crystal & space group & system & method & computed bandgap energy [eV] & expt. \\
\hline
monoclinic BaP$_{2}$O$_{6}$ & Pc & start: r²SCAN & GW (G0W0@r²SCAN) & 8.77 & - \\
Rb4HgCl6 & Im-3m & - & HSE06 hybrid DFT & 3.74 & - \\
orthorhombic BrF$_{3}$ & Cmc2$_{1}$ & - & r²SCAN+rVV10 & 2.76 & - \\
monoclinic SrBiO$_{2}$I & P2$_{1}$/m & - & DD-r²SCANH with spin-orbit coupling & 4.58 & - \\
rhombohedral AgBiCl$_{6}$ & R$\bar{3}$ & - & HSE06 hybrid DFT & 0.21 & - \\
cubic Na$_{2}$LiAlF$_{6}$ & Fm$\bar{3}$m & - & r²SCAN0 & 10.62 & - \\
orthorhombic CsBaBr$_{3}$ & Cmcm & - & HSEsol & 5.63 & - \\
tetragonal Cs$_{3}$Hf$_{2}$F$_{11}$ & I4/mmm & - & HSE06 hybrid DFT & 9.10 & - \\
trigonal NaLaMgSb$_{2}$ & P3m1 & - & r2SCAN meta-GGA & 1.08 & - \\
tetragonal RbLiZrF$_{6}$ & P4/nmm & - & r2SCAN meta-GGA & 7.43 & - \\
tetragonal YScCu$_{2}$In & P4$_{2}$/mnm & - & r2SCAN meta-GGA & 0.00 & - \\
tetragonal CsCl$_{5}$ & I4/mmm & - & DD-r²SCANH with spin-orbit coupling & 3.77 & - \\
monoclinic TaO$_{2}$Cl$_{2}$ & P2/c & - & HSE06 hybrid DFT & 2.40 & - \\
monoclinic SiPN$_{3}$ & Cc & - & DFT (PBE) & 4.12 & - \\
trigonal LiGaS$_{2}$ & P3$_{1}$21 & - & HSE06 hybrid DFT & 3.80 & LiGaS2 (Pna21): band gap 3.93 eV (300 K, optical absorption) \\
tetragonal Lu$_{2}$Mg$_{3}$Sn$_{3}$ & P4/mmm & - & r2SCAN meta-GGA & 0.00 & - \\